Computed values

With MACE-MPA-0 (machine-learned potential), we obtain for LaYNb2O8 (C2) a mean atomic volume of 14 Å³/atom.
With PET-OMat-S (machine-learned potential), we obtain for MgZnO2 (P-4m2) (-1.5% biaxial strain in the (001) plane) a mean atomic volume of 12 Å³/atom.
Calculations on Y3AlN4 (Cmmm) with PBEsol yield a mean atomic volume of 13 Å³/atom.
Calculations on ordered Ga0.2Al0.8P (Imm2) with GFN1-xTB (tight binding) yield a mean atomic volume of 22 Å³/atom.
With PET-OMat-S+D3(BJ) (machine-learned potential), we obtain for PbMnI4 (R-3m) ((0001)-plane biaxial strain: +0.5%) a mean atomic volume of 37 Å³/atom.
With PET-OMat-S (machine-learned potential), we obtain for hcp Au (P63/mmc) (-0.8% biaxial strain in the (11-20) plane) a mean atomic volume of 18 Å³/atom. Experiment gives unstrained Au (P63/mmc) a volume of 17.77 Å³/atom (diffraction).
With r2SCAN, we obtain for IrNi5Cu2Al8 (Cmmm) a mean atomic volume of 12 Å³/atom.
With MACE-MPA-0 (machine-learned potential), we obtain for Li2PbNb2O7 (I4/mmm) a mean atomic volume of 12 Å³/atom.
With AM05, we obtain for Li2HfMoO6 (R3) a mean atomic volume of 11 Å³/atom.
With PET-OMat-S (machine-learned potential), we obtain for Zn2SbBr (R-3m) a mean atomic volume of 24 Å³/atom.
Calculations on GaAlP2 (P3m1) (+0.5% uniaxial strain along [0001]) with PBE+D3(BJ) yield a mean atomic volume of 20 Å³/atom.
Calculations on Li8TiGeO8 (Amm2) with SevenNet-0 (machine-learned potential) yield a mean atomic volume of 10 Å³/atom.